Computed values

Task: estimate the PBE result for TiCrBi (P-62m) (remark: doubtful).
Answer: formation enthalpy 0.26 eV atom⁻¹

Task: estimate the PBEsol result for L10 CoPt (P4/mmm) (spins ferromagnetic).
Answer: magnetization M 1.09 μB/atom
As measured, CoPt (P4/mmm) has a net moment of 1.2 μB/atom.